Within PBE, VWN2Se2 [P4/mmm] (+1.5% biaxial strain parallel to (001)) is found to have a net magnetic moment of 0.2 μB per atom. Ga2InBN4 [Pm] was studied in SevenNet-l3i5 (machine-learned potential), where its volume equals 11 Å³ per atom. A-type Y2O3 [P-3m1] was studied in PBE, where its lowest optical phonon at the zone centre (negative if imaginary) equals 133.2 cm⁻¹ and its mean electronic relative permittivity equals 4.426. As measured, Y2O3 (Ia-3) has an electronic permittivity of 3.7 (from n squared). KMgBi [P4/nmm] was studied in SevenNet-0 (machine-learned potential) (remark: without LO-TO splitting), where its highest zone-center phonon frequency equals 200 cm⁻¹. Within PET-OMAD-S (machine-learned potential), CdZnS2 [R3m] (-2% biaxial strain parallel to (0001)) is found to have an energy relative to the unstrained cell of 6.251 meV/atom and a mean in-plane stress, positive in tension of -2.349 GPa. Fe6PdNi [P4/mmm] (-4.5% biaxial strain parallel to (001), zero out-of-plane strain) was studied in PET-OMat-S (machine-learned potential), where its energy relative to the unstrained cell equals 26.05 meV/atom and its mean in-plane stress, positive in tension equals -0.942 GPa. Within rev-vdW-DF2, Hf3N2O3 [Cmcm] (uniaxial strain ∥ [001]: +2.25%) is found to have a mean electron effective mass of 0.90 electron masses. Within r2SCAN+D3(BJ), ZrSe3 [P21/m] (+1.5% uniaxial strain along [100]) is found to have a lattice constant a of 5.507 Å, a lattice constant b of 3.752 Å, a lattice constant c of 9.452 Å, a density of 5.628 g/cm³, a mean distance to the nearest neighbour of 2.538 Å and a shortest distance from Se to its first shell of neighbours of 2.346 Å. In the lab, ZrSe3 (P21/m) shows a = 5.415, b = 3.753, c = 9.473 Å (295 K, powder X-ray diffraction, on the paper's own axes).